Q: What does r2SCAN give for monoclinic LuNbS4 (space group P2/c, #13) (remark: without LO-TO splitting)?
A: The top zone-centre optical mode is 432 1/cm.

Task: estimate the PBEsol result for tetragonal Mg2HgO3 (space group P4_2/mmc, #131) (remark: without LO-TO splitting).
Answer: top zone-centre optical mode 642 1/cm

Task: estimate the PET-OMat-S (machine-learned potential) result for Al5PBi2Sb2 (space group R3m) (+1.6% biaxial strain in the (0001) plane, other dimensions held) (remark: without LO-TO splitting).
Answer: top zone-centre optical mode 398 1/cm

Task: estimate the HSE06 result for cubic Mg2La (space group Fd-3m, #227) (remark: without LO-TO splitting).
Answer: top zone-centre optical mode 289 1/cm

Q: What does PBEsol give for rhombohedral SnInSeS (space group R3m, #160) (remark: without LO-TO splitting)?
A: The top zone-centre optical mode is 157 1/cm.

Q: What does r2SCAN+D3(BJ) give for rhombohedral ZrTe2 (space group R-3m, #166) (P = 4.5 GPa) (remark: without LO-TO splitting)?
A: The top zone-centre optical mode is 235 1/cm.

Task: estimate the HISS result for TiS (space group P63/mmc) (-2.4% biaxial strain in the (10-10) plane) (remark: without LO-TO splitting).
Answer: top zone-centre optical mode 381 1/cm

Task: estimate the PBEsol result for trigonal CSi5 (space group P3m1, #156) (remark: without LO-TO splitting).
Answer: top zone-centre optical mode 720 1/cm

Q: What does AM05 give for HHgOF (space group Pnma) (remark: without LO-TO splitting)?
A: The top zone-centre optical mode is 3024 1/cm.

Q: What does EAM (force field) give for TaMo3 (space group Immm) (+3% shear strain between [010] and [001]) (remark: without LO-TO splitting)?
A: The top zone-centre optical mode is 259 1/cm.

Task: estimate the PET-MAD-S 1.6 (machine-learned potential) result for trigonal ScIn5N6 (space group P3m1, #156) (remark: without LO-TO splitting).
Answer: top zone-centre optical mode 623 1/cm

Q: What does HSE06 give for tetragonal FrSr2F5 (space group I4/mmm, #139) (remark: without LO-TO splitting)?
A: The top zone-centre optical mode is 342 1/cm.

Task: estimate the r2SCAN result for hexagonal La2O3 (+1.5% strain applied along the [1-100] axis) (remark: without LO-TO splitting).
Answer: top zone-centre optical mode 442 1/cm
Experimentally, unstrained La2O3 (P-3m1) has a highest zone-centre phonon of 408 cm⁻¹ (single crystal, Raman spectroscopy).

Q: What does r2SCAN give for spinel CdIn2O4 (space group Fd-3m) (-1% biaxial strain in the (110) plane) (remark: without LO-TO splitting)?
A: The top zone-centre optical mode is 610 1/cm.

Q: What does PET-OMAD-S (machine-learned potential) give for orthorhombic Ta3Au (space group Cmmm, #65) (remark: without LO-TO splitting)?
A: The top zone-centre optical mode is 170 1/cm.

Task: estimate the r2SCAN result for trigonal Ge3Si2C (space group P3m1, #156) ((10-10)-plane biaxial strain: -1%) (remark: without LO-TO splitting).
Answer: top zone-centre optical mode 763 1/cm

Task: estimate the PBEsol result for Nb6WAl (space group Pm-3) (remark: without LO-TO splitting).
Answer: top zone-centre optical mode 302 1/cm

Q: What does PET-OMat-S (machine-learned potential) give for orthorhombic TiTaPtAl5 (space group Pmm2, #25) (remark: without LO-TO splitting)?
A: The top zone-centre optical mode is 362 1/cm.

Task: estimate the r2SCAN result for rhombohedral CdHgSTe (space group R3m, #160) ((10-10)-plane biaxial strain: -2.4%) (remark: without LO-TO splitting).
Answer: top zone-centre optical mode 289 1/cm

Task: estimate the PET-OMAD-S (machine-learned potential) result for Sb3AlAs4 (space group P3m1) (on the lattice of In3AlAs4) (remark: without LO-TO splitting).
Answer: top zone-centre optical mode 319 1/cm

Q: What does LDA give for trigonal Cr6S (space group P-31m, #162) (remark: without LO-TO splitting)?
A: The top zone-centre optical mode is 548 1/cm.

Task: estimate the PET-OMAD-S (machine-learned potential) result for tetragonal IrCu (space group P4/nmm, #129) (remark: without LO-TO splitting).
Answer: top zone-centre optical mode 235 1/cm

Task: estimate the r2SCAN result for CsAuCaTe2 (space group Cmme) (remark: without LO-TO splitting).
Answer: top zone-centre optical mode 233 1/cm

Q: What does PBEsol give for tetragonal Al6PAs5 (space group P-4m2, #115) (P = 3 GPa) (remark: without LO-TO splitting)?
A: The top zone-centre optical mode is 444 1/cm.

Task: estimate the LDA result for rhombohedral SnSiO3 (space group R-3, #148) (remark: doubtful: it relaxed to a cell whose proportions differ from the given one's by over 8%; without LO-TO splitting).
Answer: top zone-centre optical mode 791 1/cm

Q: What does PBEsol give for orthorhombic YZrCu2 (space group Amm2, #38) (remark: without LO-TO splitting)?
A: The top zone-centre optical mode is 203 1/cm.

Q: What does r2SCAN give for orthorhombic BaSi6N8O (space group Imm2, #44) (remark: without LO-TO splitting)?
A: The top zone-centre optical mode is 1157 1/cm.

Q: What does rVV10 give for hexagonal GaTe (+5.4% shear, axes [11-20] and [1-100]) (remark: without LO-TO splitting)?
A: The top zone-centre optical mode is 265 1/cm.
When GaTe (P63/mmc) is measured, the highest zone-centre phonon is 287 cm⁻¹ (by Raman spectroscopy, on a film).

Task: estimate the PBEsol result for orthorhombic V3Cu (space group Cmmm, #65) (P = 20 GPa) (remark: without LO-TO splitting).
Answer: top zone-centre optical mode 334 1/cm

Q: What does PBEsol give for monoclinic Na2AcLuTe4 (space group P2/m, #10) (remark: without LO-TO splitting)?
A: The top zone-centre optical mode is 160 1/cm.

Q: What does HSE06 give for orthorhombic TiHf2 (space group Cmmm, #65) (remark: without LO-TO splitting)?
A: The top zone-centre optical mode is 198 1/cm.

Task: estimate the BLYP result for zinc-blende CdSe (remark: without LO-TO splitting).
Answer: top zone-centre optical mode 144 1/cm
Measurements on it find a zone-centre TO phonon of 169 cm⁻¹ (zincblende, 300 K).